We ran DFT (r2SCAN) on SrZn4Se5 (P213) and found that its average volume per atom is 24.1 A^3/atom.
When MnRhZnSn (I-4m2) is calculated with DFT (r2SCAN), the average volume per atom is 15.9 A^3/atom.
When insizwaite (PtBi2) is calculated with r²SCAN+rVV10, the average volume per atom is 25.4 A^3/atom. Experiment gives it a volume of 25.08 Å³/atom (diffraction).
When ZnIn2SiP4 (I-4) is calculated with r²SCAN+rVV10, the average volume per atom is 21.9 A^3/atom.
When W3SeS5 (Cc) is calculated with r²SCAN+rVV10, the average volume per atom is 18.6 A^3/atom.
We ran hybrid DFT (HSE06) on LiBa2AgTe2F2 (P-4m2) and found that its average volume per atom is 25.0 A^3/atom.
We ran DFT (r2SCAN) on half-Heusler MgPtSb (F-43m, no. 216) and found that its average volume per atom is 20.7 A^3/atom.
We ran DFT (r2SCAN) on ordered Cs2Li2CuGaSe2.5S1.5 (C2, no. 5) and found that its average volume per atom is 25.1 A^3/atom.